We ran B3LYP on ordered Cd<sub>0.5</sub>Zn<sub>0.5</sub>O [Pmc2<sub>1</sub>, No. 26] and found that its calculated bandgap is 1.95 eV. As measured, unstrained Ta (P-421m) has a volume of 18.41 Å³/atom (diffraction). When tetragonal tantalum [P4<sub>2</sub>/mnm, No. 136] (+0.5% equibiaxial strain in (001)) is calculated with EAM (force field), the volume per atom is 18.4 Å³ per atom. In experiments on unstrained Ag2ZnSnS4 (pirquitasite, I-4), the density is 4.822 g/cm³ (calculated from X-ray cell, X-ray diffraction). In experiments on unstrained Ag2ZnSnS4 (pirquitasite, stannite type, I-42m), a = 5.786, c = 10.829 Å. We ran GGA-PBEsol on Ag2ZnSnS4 [I-42m] (-0.75% biaxial strain in the (110) plane) and found that its a-axis lattice constant is 5.474 Å, its unit cell dimension c is 11.79 Å, its ρ<sub>calc</sub> is 4.963 g/cc, its average nearest-neighbour interatomic distance is 2.384 Å, its distance from zinc to the closest atom in its first coordination shell is 2.332 Å and its longest Zn bond length in the first coordination shell is 2.342 Å. We ran PET-OMat-S (machine-learned potential) on ZrWMo<sub>2</sub>N<sub>4</sub> [P-3m1, No. 164] (+1.2% equibiaxial strain in (0001)) and found that its E<sub>strained</sub> − E<sub>unstrained</sub> is 5.057 meV/atom and its half-trace of the in-plane stress tensor (compression negative) is 6.093 GPa. We ran DFT-LDA on PbCdSe<sub>2</sub> [P-6m2, No. 187] (remark: doubtful) and found that its N(E) within ~0.2 eV of E<sub>F</sub> is 0.192 states/eV per atom. When CuZnCl4 [P-4m2] (-2.25% biaxial strain in the (001) plane) is calculated with PBE+D3(BJ), the N(E) within ~0.2 eV of E<sub>F</sub> is 0.602 states/eV per atom, the spin polarisation near the Fermi level is -39.01 %, the maximum spin magnetic moment on a single atom is 0.417 μB, the E<sub>strained</sub> − E<sub>unstrained</sub> is 2.663 meV/atom and the half-trace of the in-plane stress tensor (compression negative) is -0.760 GPa. When Ca<sub>2</sub>SnZrO<sub>6</sub> [Fm-3m, No. 225] is calculated with LAK, the enthalpy of formation is -2.96 eV/atom. When In<sub>2</sub>GaN<sub>3</sub> [Cc, No. 9] is calculated with GGA-PBEsol, the volume per atom is 14.0 Å³ per atom. When Mg<sub>6</sub>InSn [P4/mmm, No. 123] is calculated with DFT-LDA, the N(E) within ~0.2 eV of E<sub>F</sub> is 0.418 states/eV per atom. When Ir<sub>2</sub>Pd<sub>2</sub>GeSi<sub>3</sub> [Pm, No. 6] is calculated with DFT-LDA, the N(E) within ~0.2 eV of E<sub>F</sub> is 0.240 states/eV per atom. When CsCl-type lithium auride is calculated with r²SCAN (remark: doubtful), the a-axis lattice constant is 3.079 Å, the average nearest-neighbour interatomic distance is 2.667 Å, the distance from lithium to the closest atom in its first coordination shell is 2.667 Å and the longest Li bond length in the first coordination shell is 2.667 Å. We ran GGA-PBE on Al<sub>4</sub>PAsSb<sub>2</sub> [P3m1, No. 156] and found that its calculated bandgap is 0.34 eV. When GaAl4Sb5 [Imm2] (+2% uniaxial strain along [010]) is calculated with PET-MAD-S 1.6 (machine-learned potential), the volume per atom is 29.7 Å³ per atom. When VZn2Al [P4/mmm] is calculated with GGA-PBE, the wavenumber of the lowest-lying optical phonon at the Brillouin zone centre (negative if imaginary) is 158.6 cm⁻¹. In experiments on unstrained Bi2Te3 (R-3m), the highest zone-centre phonon is 137.6 cm⁻¹ (4 K, Raman scattering). When Bi2Te3 [R-3m] (-0.8% biaxial strain in the (0001) plane) is calculated with PBE+D3(BJ) (remark: without LO-TO splitting), the highest optical phonon frequency at Γ is 142 cm⁻¹. When carbon dioxide (CO<sub>2</sub>) [P6<sub>2</sub>22, No. 180] is calculated with r²SCAN, the calculated direct gap E<sub>g</sub>,dir is 7.059 eV. When RuCo<sub>2</sub>Pd<sub>2</sub>Si<sub>10</sub> [I4mm, No. 107] (under an applied pressure of 12 GPa) is calculated with GGA-PBE, the volume per atom is 13.6 Å³ per atom. We ran HSE on Cs<sub>4</sub>SnGeCl<sub>12</sub> [R-3m, No. 166] and found that its calculated direct gap E<sub>g</sub>,dir is 3.708 eV. When Sc3InN4 [R-3m] (-4.5% uniaxial strain along [0001]) is calculated with LAK, the calculated direct gap E<sub>g</sub>,dir is 2.355 eV. Measurements on unstrained In2O3 (corundum type, R-3c) find a band gap of 3.0 eV (approximate). We ran WC on corundum-type indium(III) oxide [R-3c, No. 167] ([1-100], [0001] shear strain component = +4.5%) and found that its calculated bandgap is 1.05 eV. We ran PET-OMat-S (machine-learned potential) on ordered Ge<sub>0.5</sub>Si<sub>0.5</sub>O<sub>2</sub> [P321, No. 150] (-1% equibiaxial strain in (0001)) and found that its E<sub>strained</sub> − E<sub>unstrained</sub> is 0.714 meV/atom and its half-trace of the in-plane stress tensor (compression negative) is -0.687 GPa. When TaAsO [P2<sub>1</sub>/c, No. 14] is calculated with MACE-MPA-0 (machine-learned potential), the volume per atom is 15.8 Å³ per atom. When Hg<sub>6</sub>PBi [P-6m2, No. 187] is calculated with PBE+D3(BJ), the enthalpy of formation is 0.26 eV/atom. We ran GGA-PBEsol on ordered AlP<sub>0.75</sub>As<sub>0.25</sub> [Amm2, No. 38] and found that its calculated bandgap is 1.15 eV. When ScGaO<sub>3</sub> [R32, No. 155] is calculated with HSEsol, the calculated bandgap is 5.62 eV. We ran GGA-PBEsol on ordered In<sub>0.5</sub>Ga<sub>1.5</sub>O<sub>3</sub> [R3, No. 146] (+1.5% axial strain in the [0001] direction) and found that its volume per atom is 10.5 Å³ per atom. We ran GGA-PBE on Sr<sub>2</sub>Mn<sub>2</sub>SiGe [Pmm2, No. 25] and found that its N(E) within ~0.2 eV of E<sub>F</sub> is 0.746 states/eV per atom, its spin polarisation near the Fermi level is -5.43 % and its maximum spin magnetic moment on a single atom is 3.459 μB. We ran r²SCAN on ordered CdS<sub>0.5</sub>Se<sub>0.5</sub> [R3m, No. 160] (+1.5% equibiaxial strain in (0001)) (remark: without LO-TO splitting) and found that its highest optical phonon frequency at Γ is 259 cm⁻¹. We ran GW (G0W0 from PBE) on InAl<sub>2</sub>Sb<sub>3</sub> [P3m1, No. 156] (+1% uniaxial deformation along [0001], cell otherwise fixed) and found that its calculated direct gap E<sub>g</sub>,dir is 1.156 eV. We ran GGA-PBEsol on In<sub>3</sub>AsSb<sub>2</sub> [Imm2, No. 44] (under an applied pressure of 2 GPa) (remark: without LO-TO splitting) and found that its highest optical phonon frequency at Γ is 221 cm⁻¹. When NiTeSe [P3m1, No. 156] (+2% axial strain in the [0001] direction) is calculated with PET-OMat-S (machine-learned potential), the volume per atom is 20.7 Å³ per atom. We ran SevenNet-0 (machine-learned potential) on K<sub>2</sub>PtC<sub>2</sub> [P-3m1, No. 164] and found that its bulk modulus K is 31 GPa.